Computed values

| compound | space group | experimental value | theory | modulus of rigidity [GPa] | E-modulus [GPa] |
|---|---|---|---|---|---|
| monoclinic NbLiO$_2$ | Cm, No. 8 | - | r2SCAN | 74 | 186 |
| hexagonal SnNi$_3$Ge$_2$ | P6/mmm, No. 191 | - | LDA | 66 | 174 |
| monoclinic K$_5$As$_4$ | C2/m, No. 12 | - | r²SCAN+rVV10 | 13 | 33 |
| alpha-AlO$_2$H | - | shear modulus 117.2 GPa (by Brillouin spectroscopy, on a single crystal) | r2SCAN | 121 | 289 |
| hexagonal Mn$_3$NaSi$_3$ | P6$_3$/m, No. 176 | - | r2SCAN | 39 | 100 |
| orthorhombic MnP$_2$ | Pnnm, No. 58 | - | r2SCAN | 112 | 254 |
| hexagonal Ti$_{16}$Ge$_5$N$_{12}$ | P-6m2, No. 187 | - | PBEsol | 131 | 328 |
| YAl2 | Fd-3m | - | PBEsol | 65 | 155 |
| AcNiIrInGa | P4/nmm | - | r2SCAN | 43 | 114 |
| orthorhombic NOF | P2$_1$2$_1$2$_1$, No. 19 | - | r²SCAN+rVV10 | 7 | 16 |
| cubic USi$_3$ | Pm-3m, No. 221 | - | PBEsol | 109 | 262 |
| Ba2Gd5Te7 | I4/mmm | - | r2SCAN | 21 | 55 |
| defect chalcopyrite In$_2$HgTe$_4$ | - | - | r²SCAN+rVV10 | 15 | 38 |
| orthorhombic Cr$_3$Sc$_2$O$_{12}$ | Fmm2, No. 42 | - | r²SCAN+rVV10 | 26 | 61 |
| orthorhombic NiScB$_4$ | Pbam, No. 55 | - | r2SCAN | 156 | 378 |
| Y3Hf2Ge3 | P63/mcm | - | r2SCAN | 63 | 155 |
| monoclinic AuAgSe | C2/m, No. 12 | - | r2SCAN | 9 | 26 |
| monoclinic Au$_3$AgPd$_4$Ni$_2$ | C2/m, No. 12 | - | r2SCAN | 43 | 117 |
| Cr3Ru2InGe | P4/nmm | - | r2SCAN | 90 | 211 |
| orthorhombic CoErSi | Pnma, No. 62 | - | r2SCAN | 68 | 168 |
| tetragonal MgLiSbO$_4$ | P4$_1$22, No. 91 | - | r2SCAN | 58 | 149 |
| hexagonal Ti$_5$Si$_3$N | P6$_3$/mcm, No. 193 | - | r2SCAN | 130 | 312 |
| orthorhombic WInO$_4$ | Cmmm, No. 65 | - | r²SCAN+U | 92 | 241 |
| orthorhombic Nd$_2$Se$_2$S | Pnma, No. 62 | - | r²SCAN+rVV10 | 37 | 94 |
| rhombohedral Zn$_3$NiMo$_6$N$_2$ | R32, No. 155 | - | r2SCAN | 122 | 316 |
| cubic SnSr$_6$O$_8$ | Fm-3m, No. 225 | - | r2SCAN | 55 | 139 |
| AgAsO3 | Fd-3m | - | r2SCAN | 87 | 224 |
| FeCoAlSi | F-43m | - | r2SCAN | 137 | 339 |
| monoclinic Nb$_2$MgO$_6$ | C2, No. 5 | - | PBEsol | 36 | 96 |
| monoclinic Pd$_2$NiTe$_2$ | P2$_1$/m, No. 11 | - | r2SCAN | 33 | 88 |
| rhombohedral ordered Na$_{0.75}$Li$_{0.25}$BiSe$_2$ | R-3m, No. 166 | - | r²SCAN+rVV10 | 25 | 63 |
| tetragonal AgCu$_3$ | P4/nmm, No. 129 | - | r2SCAN | 34 | 94 |